| compound | symmetry | case | functional | remark | result | expt. |
|---|---|---|---|---|---|---|
| Co5Ni2Ge4 | P3m1 | Ga_Co (next to 7 Co, 6 Ge and 1 Ni), 1 in 15 | optPBE-vdW | - | average DOS within approximately ±0.4 eV of the Fermi level 0.871 states/eV per atom; spin polarisation of the electronic states near the Fermi level -26.17 %; net spin magnetization integrated over the cell 6.858 Bohr magnetons; maximum atom-resolved spin moment 1.416 Bohr magnetons | - |
| TiMo2AlC2 | P6_3/mmc | Re_Mo, 1 in 16 | DFT (PBEsol) | - | average DOS within approximately ±0.4 eV of the Fermi level 0.441 states/eV per atom | - |
| Ge3C2 | Imm2 | - | DFT (LDA) | - | average DOS within approximately ±0.2 eV of the Fermi level 0.061 states/eV per atom | - |
| stannite-type Cu2ZnSnSe4 | - | Si_Sn, 1 in 4 | optPBE-vdW | - | computed HOMO-LUMO energy gap ΔEHL 0.000 eV | - |
| α-CuI2O6 | - | S_O (site 3 of 6), 1 in 24 | DFT (r2SCAN) | - | length of lattice vector a 5.626 Å; cell parameter along the b axis 5.317 Å; lattice parameter c 9.291 Å; average nearest-neighbor distance at the 2-coordinate dopant site 2.267 Å; change in average atomic volume 4.421 % | - |
| SrWO4 | C2/c | Zr_Sr, 1 in 4 | vdW-DF-cx | doubtful: the moment doesn't fit the electron count, so bands are partly filled on this k-mesh | net spin magnetization integrated over the cell 0.903 Bohr magnetons; maximum atom-resolved spin moment 0.552 Bohr magnetons | - |
| Mg7InSn2 | I4/mmm | - | DFT (r2SCAN) | - | E_f -0.15 eV/atom | - |
| InGa3N4 | P-4m2 | C_N (next to 2 Ga and 2 In), 1 in 16 | MGGAC | - | computed widest gap in the density of states around EF 1.025 eV; computed HOMO-LUMO energy gap ΔEHL 0.000 eV | InGa3N4 (alloy, P63mc): band gap 2.55 eV (film, 105 nm, 295 K, optical transmission) |
| SnCl2 | C2/m | 2D form, 2 layers | r²SCAN+rVV10 | - | average nearest-neighbor distance ⟨dNN⟩ 2.714 Å; z_max − z_min of the atomic positions 8.951 Å; average layer spacing d_avg 5.040 Å | - |
| LaY4Al2 | R-3m | - | TM | doubtful: it includes the strain energy of another functional's geometry | E_f -0.21 eV/atom | - |
| Cu4Cd2SnSiS2Se6 | Cm | - | DFT (r2SCAN) | - | E_f -0.48 eV/atom | - |
| Br2ICl | C2/m | - | PBEsol+D3(BJ) | - | hole conductivity effective mass (directional harmonic mean) 1.293 m_0 | - |
| IrNi2Sb6 | P-31m | Co_Ni, 1 in 6 | DFT (r2SCAN) | - | average DOS within approximately ±0.4 eV of the Fermi level 0.364 states/eV per atom | - |
| Zr4Ru7Ge6 | Im-3m | neutral V_Ru (12-fold site), 34-atom cell | vdW-DF3-opt1 | - | average DOS within approximately ±0.4 eV of the Fermi level 0.594 states/eV per atom | - |
| CuTaO3 | C2/m | - | rVV10 | - | computed widest gap in the density of states around EF 1.795 eV; computed HOMO-LUMO energy gap ΔEHL 1.795 eV | CuTaO3 (R-3c): band gap 2.23 eV (powder, diffuse reflectance) |
| TiAl2 | I4/mmm | neutral Ti_Al, 27-atom cell, Ti-rich | MACE-MPA-0 (machine-learned potential) | doubtful: it relaxed to a cell whose proportions differ from the given one's by over 8% | defect formation energy -0.87 eV | - |